Pb8S6SeTe (No. 166), -0.5% uniaxial strain along [0001]
functional: SCAN
m_e*: 0.16 m₀

Mn (No. 139)
functional: r2SCAN
magnetic moment per atom: 0.00 μB/atom

SnPbCs2Cl6 (No. 123)
functional: PET-OMat-S (machine-learned potential)
c44: 5.37 GPa

GaBi2SbTe6, two-dimensional (2D) nanosheet
functional: HSE06
computed direct band gap: 1.072 eV

Sb2S2Te (I4/mmm)
functional: PET-MAD-S 1.6 (machine-learned potential)
remark: without LO-TO splitting
highest Γ-point phonon frequency: 291 cm^-1

WTiO5 (No. 107)
functional: SevenNet-l3i5 (machine-learned potential)
remark: without LO-TO splitting
highest Γ-point phonon frequency: 958 cm^-1

TaCu (No. 221)
functional: PBEsol
VRH shear modulus G: 42.25 GPa
E_VRH: 118.7 GPa
c11: 229.6 GPa
c12: 194.4 GPa
c44: 74.92 GPa
Poisson's ratio (Hill): 0.404

GeSi2N4 (Pm), +2% uniaxial strain along [010], other dimensions held
functional: LDA
mean nearest-neighbour (NN) spacing: 1.757 Å
shortest Si–neighbor distance in the first coordination shell: 1.721 Å
first-shell Si bond distance (max.): 1.786 Å

NiN6H12O4 (No. 12), +3.6% uniaxial strain along [010]
functional: LDA
largest on-site spin moment: 1.402 μ_B

W6YP4Cl4 (No. 2), -2.4% uniaxial strain along [010], other dimensions held
functional: PBE
mean nearest-neighbour (NN) spacing: 2.470 Å
shortest W–neighbor distance in the first coordination shell: 2.427 Å
first-shell W bond distance (max.): 3.019 Å

Sc2AlN3 (No. 139)
functional: PBE
c33: 370.5 GPa
c44: 177.3 GPa
Poisson's ratio (Hill): 0.195
polycrystalline longitudinal sound velocity: 9.957 km s⁻¹
transverse sound velocity v_t of the polycrystalline aggregate: 6.127 km s⁻¹
elastic-constant Debye temperature T_D: 914.2 K

Sn2K2CS (No. 156)
functional: SevenNet-l3i5 (machine-learned potential)
V/N: 25.7 Å3/atom

Ga5P3As2 (R3m), -2.25% biaxial strain in the (0001) plane
functional: PET-MAD-S 1.6 (machine-learned potential)
V/N: 20.5 Å3/atom

RhLiF6 (No. 148)
functional: MACE-MPA-0 (machine-learned potential)
V/N: 13.6 Å3/atom
lab value: volume 12.33 Å³/atom (diffraction)

Al3CuPr (No. 107)
functional: PBEsol
V/N: 18.6 Å3/atom

FeRuAl2O6 (No. 146)
functional: PBEsol
remark: doubtful
computed energy band gap: 0.00 eV